## rutile GeO2 [P42/mnm], (100) surface, 13.3 Å film
DFT (PBEsol) results
avg. NN distance rNN: 1.864 Å
z_max − z_min of the slab's atomic positions: 13.03 Å
shortest interatomic contact: 1.822 Å

## PtCoGeSi [P4mm], (110) surface, 9.3 Å film
DFT (PBEsol) results
WF: 5.01 eV

## AuAl2 [I4/mcm, tetragonal], neutral point defect Al_Au, 24-atom supercell, Au-rich conditions
DFT (PBEsol) results
E_f: 0.98 eV

## KAuCl4 [P21/c]
LAK results
remark: doubtful: it includes the strain energy of another functional's geometry
formation energy per atom: -1.18 eV/atom
experiment: formation enthalpy -1.052 eV/atom (isoperibol solution calorimetry)

## InGaNAs [P3m1], (11-20) surface, 7.5 Å film
PET-OMat-S (machine-learned potential) results
surface energy per unit area: 0.43 J/m2

## Mg2GeSiN4 [Pc], C substituting for N (site 3 of 4), 1 in 16
DFT (PBE) results
lattice parameter a: 5.174 Å
b-axis lattice constant: 5.426 Å
lattice constant c: 8.366 Å
⟨d⟩ from the doped site to its 4 NNs: 2.019 Å
volumetric strain based on volume per atom: 1.177 %

## TiPtSi [Pnma], Al substituting for Si, 1 in 8
DFT (PBEsol) results
substitution energy: 0.81 eV

## Cd3F2Br3Cl [Fmm2, orthorhombic]
SevenNet-0 (machine-learned potential) results
G_VRH: 6.63 GPa
Young's modulus (Voigt–Reuss–Hill average): 18.28 GPa
highest Gamma-point phonon wavenumber of the calculated cell: 423.6 cm-1

## Zn2SSe [P63mc, hexagonal], point defect N_S, 1 out of 8
PBEsol+D3(BJ) results
remark: doubtful: it includes the strain energy of another functional's geometry
substitution energy: 2.57 eV

## Al2NP (11-20) [P3m1, trigonal], film thickness 5.2 Å
DFT (PBEsol) results
calculated band gap: 1.37 eV

## AlGa2B2P5 (11-20) [R3m, rhombohedral], film thickness 3.6 Å
DFT (PBE) results
avg. NN distance rNN: 2.081 Å
z_max − z_min of the slab's atomic positions: 2.713 Å
shortest interatomic contact: 1.845 Å

## PtZrSi [F-43m, cubic]
rev-vdW-DF2 results
remark: doubtful: it includes the strain energy of another functional's geometry
formation energy per atom: -1.01 eV/atom

## TaTiSi4 [Amm2, orthorhombic]
optB86b-vdW results
near-Fermi-level density of states (DOS, window half-width ≈ 0.2 eV): 0.444 states/eV per atom

## hexagonal-diamond germanium (0001) [P63/mmc, hexagonal], 13.2 Å slab, dangling bonds saturated with H
DFT (PBE) results
ionization potential: 4.11 eV

## Al3PAs2 [I-4m2, tetragonal]
SevenNet-0 (machine-learned potential) results
stiffness matrix element C44: 43.76 GPa
Poisson's ratio from the Hill-averaged bulk and shear moduli: 0.300
empirically estimated Vickers hardness: 5.339 GPa
polycrystalline longitudinal sound velocity: 6.209 km s⁻¹
speed of sound (shear waves, polycrystal): 3.317 km s⁻¹
θD from elastic constants: 390.5 K

## TiO2 (titania) [P3221, trigonal]
GLLB-SC results
calculated lowest direct band-gap energy E_dir: 5.963 eV
experiment: TiO2 (anatase, I41/amd): smallest direct gap 3.5 eV

## Si7C, two-dimensional crystal
DFT (PBEsol) results
in-plane ⟨Y2D⟩: 84.65 N/m

## Ge3SiO8 [P2/m, monoclinic]
WC results
calculated band gap: 2.27 eV

## NaLaTi2O6 (sodium lanthanum titanate) [I-42m, tetragonal], point defect Ca_Na, 1 out of 4
WC results
remark: doubtful: it includes the strain energy of another functional's geometry
substitution energy: -2.47 eV

## SnSi2O6 [C2, monoclinic]
DFT (PBEsol) results
average O nearest-neighbor distance: 1.630 Å

## Ni7Co2Mn3 [P2/m, monoclinic]
r2SCAN meta-GGA results
lattice parameter a: 5.031 Å
b-axis lattice constant: 3.589 Å
lattice constant c: 7.871 Å
volumetric mass density: 8.461 g/cc
avg. NN distance rNN: 2.497 Å
∠(a, c) of the conventional cell: 106.7 °

## IrWO4 (100) [Cmmm, orthorhombic], film thickness 6.5 Å
r2SCAN meta-GGA results
remark: doubtful: it includes the strain energy of another functional's geometry
surface energy per unit area: 1.68 J/m2

## ReNbSi4 (100) [C2/m, monoclinic], film thickness 4.0 Å
PET-OMat-S (machine-learned potential) results
surface energy per unit area: 2.00 J/m2

## GeS2 (germanium(IV) sulfide), two-dimensional crystal
DFT (PBEsol) results
lattice parameter a: 3.461 Å
out-of-plane distance between the outermost atoms: 2.852 Å

## NbTaLiNaO6 [R3, rhombohedral]
optB88-vdW results
calculated band gap: 3.13 eV

## Pt2GeSi [P4mm, tetragonal]
r2SCAN meta-GGA results
near-Fermi-level density of states (DOS, window half-width ≈ 0.4 eV): 0.169 states/eV per atom

## Bi3SbSeTe5 [Pm, monoclinic]
PET-OMat-S+D3(BJ) (machine-learned potential) results
volume: 32.4 Å³ per atom

## Cd2SSe [P3m1, trigonal], point defect As_S (site 2 of 2), 12.5% As substitution
PBE+D3(BJ) results
remark: doubtful: the moment doesn't fit the electron count, so bands are partly filled on this k-mesh
net spin magnetisation per cell: 0.555 μ_B
largest atomic spin magnetic moment: 0.105 μ_B

## ZrHfSr2O6 (100) [I4/m, tetragonal], film thickness 5.7 Å
HSE06 hybrid DFT results
calculated lowest direct band-gap energy E_dir: 5.142 eV

## SnTiSe2Te2 [Pm, monoclinic]
r²SCAN+D3(BJ) results
mean interlayer spacing ⟨d⟩: 6.404 Å

## hexagonal manganese antimonide (10-10), film thickness 10.6 Å
DFT (PBE) results
surface energy per unit area: 0.81 J/m2

## Cr2MoSi6 [C222, orthorhombic], point defect Ta_Mo, 1 out of 4
DFT (PBE) results
remark: doubtful: the moment doesn't fit the electron count, so bands are partly filled on this k-mesh
net spin magnetisation per cell: 0.578 μ_B
largest atomic spin magnetic moment: 0.100 μ_B